LaYMn4Si4 (P4/mmm)
functional: DFT (r2SCAN)
mean atomic volume: 17.7 Å³/atom

CdZn2Te3 (Cc), (33-1) surface
functional: r2SCAN+rVV10
γ_surf: 0.41 J/m²

BiLaSb (Cmce, orthorhombic)
functional: r2SCAN+rVV10
plasma frequency anisotropy ω_p,mid/ω_p,max along the principal axes: 0.85
flat-surface solar absorptance: 45 %
visible light transmittance of a film 10 nm thick: 35 %
plasmonic quality factor −ε_1/ε_2 at 633 nm: 0.00
spectral reflectance at 633 nm: 46 %
ΔR between polarizations at 633 nm: 13 points

AlSiO3 (P-31m)
functional: r2SCAN+rVV10
bulk modulus B_0: 170 GPa

Zn2SiO4 (Pbca, orthorhombic)
functional: DFT (r2SCAN)
net magnetic moment μ: 0.00 Bohr magnetons per atom

orthorhombic ZnSnN2 (Pna21)
functional: DFT (r2SCAN)
lattice thermal conductivity along the a axis at 300 K from the Boltzmann transport equation with r2SCAN: 45.13 W m⁻¹ K⁻¹
κ_L along b at 300 K (r2SCAN, phonon BTE): 44.19 W m⁻¹ K⁻¹
lattice contribution to the c-axis thermal conductivity at 300 K from Boltzmann transport theory at the r2SCAN level: 46.81 W m⁻¹ K⁻¹
phonon mean free path at 50% cumulative lattice thermal conductivity at 300 K (BTE, r2SCAN): 266.7 nm
directionally averaged lattice thermal conductivity κ_l at 300 K for a monoisotopic composition (Peierls–Boltzmann equation, r2SCAN): 52.86 W m⁻¹ K⁻¹
relative weight of four-phonon processes in the scattering of heat-conducting phonons at 300 K (r2SCAN Boltzmann transport): 5.8 %

Bi2Y3Te (Immm, orthorhombic)
functional: r2SCAN+rVV10
shear modulus G: 38 GPa
Young modulus: 94 GPa

Ta7InO19 (P-6c2, hexagonal)
functional: DD-r2SCANH with spin-orbit coupling
E_g^dir − E_g (DD-r2SCANH): 0.00 eV

L12 Mn3Ir (Pm-3m), (111) surface
functional: DFT (r2SCAN)
E_vac − E_F: 4.66 eV

Mg2MnFe3 (P63/mmc)
functional: DFT (r2SCAN)
remark: the magnetic order is undecided
max. atomic moment: 3.31 μB
μ_0M_s: 0.41 T
spin polarization ratio at the Fermi energy (absolute value): 36 %
FM stabilisation energy against the most favourable competing order: -69 meV per magnetic atom

corundum-type In2O3 (R-3c, rhombohedral)
functional: r2SCAN+rVV10
electron density-of-states effective mass: 0.19 m_e
hole DOS mass: 16.00 m_e
minimum energy separation to the next conduction band for states near the CBM: 4.26 eV
minimum directional electron effective mass: 0.20 m_e
heaviest principal electron mass: 0.20 m_e
energy separation between the CBM and the opposite-spin conduction band edge: 0.00 eV
measured: In2O3 (cubic, Ia-3): electron mass = 0.3 m_e

Hf2K2S5 (C2/c, monoclinic)
functional: r2SCAN+rVV10
formation energy from the elements: -1.73 eV atom⁻¹

OsMg2H6 (Fm-3m, cubic)
functional: DFT (r2SCAN)
ε_elec from r2SCAN: 4.68

Sc4CP2 (Pbam, orthorhombic)
functional: r2SCAN, with independent particles
extinction coefficient k of the film at 365 nm: 1.83
real part of the film's complex refractive index at 365 nm: 3.10

calcite-type FeBO3 (R-3c, rhombohedral)
functional: HSE06 with independent particles
HSE06 Abbe number: 18.1
electronic dielectric constant ε_∞ (HSE06, IPA): 3.95
HSE06 absorption coefficient at 193 nm: 36.40 per μm

TiAl4O8 (C2/m, monoclinic)
functional: DFT (r2SCAN)
density ρ: 3.57 g cm⁻³
formation energy ΔE_cp relative to the most competing phases: 21 meV atom⁻¹
cohesive energy per atom: 6.50 eV atom⁻¹

BaIn2O4 (P63)
functional: r2SCANh
ε_inf: 3.47
lowest zone-center optical phonon frequency: 19 cm-1
max. Gamma-point phonon frequency (incl. LO/TO splitting): 739 cm-1

InYO3 (Ibca, orthorhombic)
functional: DFT (r2SCAN)
formation energy from the elements: -2.82 eV atom⁻¹

orthorhombic LaScO3 (Pnma)
functional: r2SCANh
computed energy gap: 5.51 eV
measured: band gap = 6.0 eV (onset of optical conductivity)

SnCdGeAsP (P1, triclinic)
functional: DFT (r2SCAN)
shear modulus G: 32 GPa
Young modulus: 80 GPa

Magnéli phase V5O9 (P-1, triclinic)
functional: r2SCAN, Reuss's bound at 300 K
r2SCAN Reuss-averaged bulk modulus at 300 K: 206.1 GPa

CdCu2SiS4 (I-42m, tetragonal), temperature: 300
functional: DFT (r2SCAN)
lattice contribution to the c-axis thermal conductivity at 300 K from Boltzmann transport theory at the r2SCAN level: 3.45 W m⁻¹ K⁻¹

Y2RuGe2 (C2/m)
functional: DFT (r2SCAN)
formation energy from the elements: -0.88 eV atom⁻¹

RbF3 (P212121, orthorhombic)
functional: DFT (r2SCAN)
computed Kane energy parameter of the lowest vertical band-to-band transition: 0.01 eV

AlTi2Si3 (Amm2, orthorhombic), (111) face
functional: DFT (r2SCAN)
γ_surf: 1.84 J/m²

NiBF5 (C2/c, monoclinic)
functional: hybrid DFT (HSE06)
computed energy gap: 5.81 eV

chalcopyrite CdSnP2 (I-42d)
functional: r2SCAN+rVV10
largest eigenvalue of κ_lat (r2SCAN, phonon BTE, T = 300 K): 16.92 W m⁻¹ K⁻¹

VCrLaCaO6 (Pc, monoclinic)
functional: harmonic phonons in HSE06 (with PBEsol+U's Born charges)
mean phonon wavenumber at the HSE06 level: 350 cm-1
ZPE (HSE06): 65.2 meV atom⁻¹
minimum phonon frequency over cell-doubling q-points from HSE06 (negative values denote imaginary frequencies): 78 cm-1
upper limit of the phonon spectrum calculated with HSE06: 789 cm-1
HSE06-calculated single-axis √⟨u²⟩ of V at T = 0 K: 0.0359 Å
HSE06-calculated mean force constant of the vanadium sublattice: 367 N/m

BaAu2SnS4 (I222)
functional: r2SCAN's bands fitted to HSE06's (with spin-orbit coupling)
HSE06+SOC band gap of the bands used: 1.46 eV

CaTa4O11 (P6322), (11-22) surface
functional: r2SCAN+rVV10
γ_surf: 1.48 J/m²

SrLiAs (Pnma, orthorhombic)
functional: vdW-DF-cx
density ρ: 4.12 g cm⁻³
formation energy ΔE_cp relative to the most competing phases: -73 meV atom⁻¹

Mg8Ca (I4/mmm, tetragonal), (110) face
functional: DFT (r2SCAN)
γ_surf: 0.68 J/m²